Computed values

Crystal	Symmetry	Case	Theory	Remark	top zone-centre optical mode [1/cm]	expt.
WS₂	-	two-dimensional (2D) nanosheet, +1.6% uniaxial strain in its plane, at right angles to a shortest lattice vector	Stillinger-Weber (force field)	without LO-TO splitting	486	-
ScSe	Fm3̄m, no. 225	on the lattice of ScS	PET-MAD-S 1.6 (machine-learned potential)	without LO-TO splitting	319	-
Sc₂PtPd	Fm3̄m, no. 225	-	GGA-PBE	without LO-TO splitting	241	-
Y₂SSe₂	P6̄m2, no. 187	-	MACE-MPA-0 (machine-learned potential)	without LO-TO splitting	365	-
CaTiO₃	P4mm, no. 99	on the lattice of PbTiO3	GGA-PBE	without LO-TO splitting	744	-
RuCo₃Si₈	C2/m, no. 12	-	GFN1-xTB (tight binding)	without LO-TO splitting	415	-
ordered InSb₀.₇₅P₀.₂₅	P4̄3m, no. 215	-	GGA-PBE	without LO-TO splitting	258	-
rhombohedral Sb	R-3m	at 1 GPa	SevenNet-l3i5 (machine-learned potential)	without LO-TO splitting	146	Sb (rhombohedral beta-phase (grey arsenic type), R-3m) at ambient pressure: highest zone-centre phonon = 149.2 cm⁻¹ (Raman spectroscopy)
AlSb	-	two-dimensional (2D) nanosheet, -1.5% uniaxial strain in its plane, at right angles to a shortest lattice vector	GGA-PBEsol	without LO-TO splitting	306	-
RbBF₄	Cmcm, no. 63	-	r2SCAN meta-GGA	without LO-TO splitting	1085	-
L12 AuCu₃	Pm3̄m, no. 221	+3% uniaxial strain along [001]	CHGNet 0.3.0 (machine-learned potential)	without LO-TO splitting	184	-
ordered Ba₀.₅Ca₀.₅ZrO₃	Amm2, no. 38	-	GGA-PBEsol	without LO-TO splitting	765	-
SiGe₂C	P4̄m2, no. 115	+1.5% uniaxial strain along [100], other dimensions held	GFN1-xTB (tight binding)	without LO-TO splitting	446	-
K4ZnP2	R-3m	+3% biaxial strain in the (0001) plane	GGA-PBEsol	without LO-TO splitting	413	unstrained K4ZnP2 (R-3m): highest zone-centre phonon = 415 cm⁻¹ (powder, far-infrared absorption)
Mg₂ZnO₃	P3̄m1, no. 164	+1% uniaxial strain along [0001]	GGA-PBE	without LO-TO splitting	597	-
HfZr3O8	C222	-	PET-OMat-S (machine-learned potential)	without LO-TO splitting	772	-
GaBAsP	R3m	-0.75% uniaxial strain along [1-100]	r²SCAN+rVV10	without LO-TO splitting	719	-
spinel MgGa₂O₄	-	-2% biaxial strain in the (001) plane	GGA-PBEsol	without LO-TO splitting	693	unstrained MgGa2O4 (alloy, Fd-3m): highest zone-centre phonon = 744 cm⁻¹ (Raman)
ordered Ge₀.₇Si₀.₃	R3m, no. 160	-	SevenNet-l3i5 (machine-learned potential)	without LO-TO splitting	418	-
NaGaS2	I-42d	-	PET-MAD-S 1.6 (machine-learned potential)	without LO-TO splitting	371	-
Cs4BiNbI12	R-3m	-	GGA-PBE	without LO-TO splitting	188	-
hexagonal close-packed Ti	-	-0.8% biaxial strain in the (0001) plane	vdW-DF-C09	without LO-TO splitting	193	-
PdFePtNi₉	P4mm, no. 99	-	MACE-MPA-0 (machine-learned potential)	without LO-TO splitting	250	-
AsNbO₄	Cmmm, no. 65	-	MACE-MPA-0 (machine-learned potential)	without LO-TO splitting	585	-
rhombohedral As	-	-	PET-OMAD-S (machine-learned potential)	without LO-TO splitting	232	highest zone-centre phonon = 255.7 cm⁻¹ (single crystal, Raman scattering at room temperature)
InN	F-43m	-3% biaxial strain in the (001) plane	GFN1-xTB (tight binding)	without LO-TO splitting	438	InN (F-43m): highest zone-centre phonon = 457 cm⁻¹ (film, Raman scattering)
ordered HgSe₀.₅Te₀.₅	P3m1, no. 156	+3% uniaxial strain along [11-20]	GGA-PBEsol	without LO-TO splitting	159	-
Ga3Al2As5	I-4m2	-	GGA-PBE	without LO-TO splitting	373	-
InAlSe₃	P6₃/mmc, no. 194	-	PET-OMAD-S (machine-learned potential)	without LO-TO splitting	361	-
ScSbSe₂Te	-	two-dimensional (2D) nanosheet, +1% biaxial strain in its plane	PET-OMat-S+D3(BJ) (machine-learned potential)	without LO-TO splitting	264	-
A15 V₃Ge	-	-	r2SCAN meta-GGA	without LO-TO splitting	279	-
ordered TaW₀.₅Mo₀.₅P₂	P3m1, no. 156	-	SevenNet-l3i5 (machine-learned potential)	without LO-TO splitting	404	-